Calculated properties

Calculations on TiPt4Al in Cmmm (+3% biaxial strain in the (001) plane) with WC yield a density of states within about 0.2 eV of the Fermi energy of 0.426 states/eV per atom. Calculations on AgLaSb in No. 187 with DFT-PBEsol yield a density of states within about 0.2 eV of the Fermi energy of 0.790 states/eV per atom, an average vF of 3.301 10⁵ m/s, a G_VRH of 42.08 GPa, a Hill-averaged Young's modulus of 106.1 GPa, a ħω_p (directional average) of 3.252 eV and an intraband plasma frequency ωp (E ∥ ab) of 3.244 eV. With DFT (LDA), we obtain for ZnFe in No. 221 a density of states within about 0.2 eV of the Fermi energy of 0.902 states/eV per atom, an average vF of 2.828 10⁵ m/s, an electron spin polarization in an energy window around EF of -76.25 % and a maximum site-projected spin moment of 1.726 μ_B. With DFT-r2SCAN, we obtain for cubic perovskite BaMoO3 in Pm-3m a density of states within about 0.2 eV of the Fermi energy of 0.382 states/eV per atom. With TM, we obtain for InGaNSb in Pm (on the lattice of InGaNAs) a density of states within about 0.2 eV of the Fermi energy of 0.316 states/eV per atom. Calculations on GaLa3 in No. 139 with DFT-HSE06 yield a density of states within about 0.2 eV of the Fermi energy of 1.084 states/eV per atom and an average vF of 4.262 10⁵ m/s. Measurements on PtMn3 (Pm-3m) find an ordered moment of 3 μB (for Mn, give or take 0.3, at 77 K, by neutron diffraction, on a powder). With WC, we obtain for PtMn3 in No. 221 a density of states within about 0.2 eV of the Fermi energy of 1.180 states/eV per atom, an average vF of 3.534 10⁵ m/s, an electron spin polarization in an energy window around EF of 15.49 % and a maximum site-projected spin moment of 0.571 μ_B. Calculations on HfMoTi2N4 in Pmm2 with DFT-PBEsol yield a density of states within about 0.2 eV of the Fermi energy of 0.482 states/eV per atom, a G_VRH of 163.3 GPa, a Hill-averaged Young's modulus of 415.8 GPa, a Poisson's ratio (Voigt–Reuss–Hill average) of 0.273, a longitudinal acoustic velocity (polycrystalline average) of 7.663 km s⁻¹ and a polycrystalline transverse sound velocity of 4.282 km s⁻¹. With HSEsol, we obtain for AuSi in No. 71 a density of states within about 0.2 eV of the Fermi energy of 0.191 states/eV per atom and an average vF of 7.893 10⁵ m/s. Calculations on Zr2Si2TeSe in No. 99 with mBEEF (remark: doubtful: it relaxed to a cell whose proportions differ from the given one's by over 8%) yield a density of states within about 0.2 eV of the Fermi energy of 0.240 states/eV per atom. Calculations on Cu2Ti in No. 191 with DFT-r2SCAN yield a density of states within about 0.2 eV of the Fermi energy of 0.653 states/eV per atom, an average vF of 4.333 10⁵ m/s, a ħω_p (directional average) of 5.200 eV, an intraband plasma frequency ωp (E ∥ ab) of 4.610 eV, a c-axis Drude plasma frequency of 6.214 eV and a ⟨ρλ⟩ (orientational average) of 8.727 10⁻¹⁶ Ω m². Calculations on cubic Laves phase Ni2Sc with r2SCAN+rVV10 yield a density of states within about 0.2 eV of the Fermi energy of 0.681 states/eV per atom.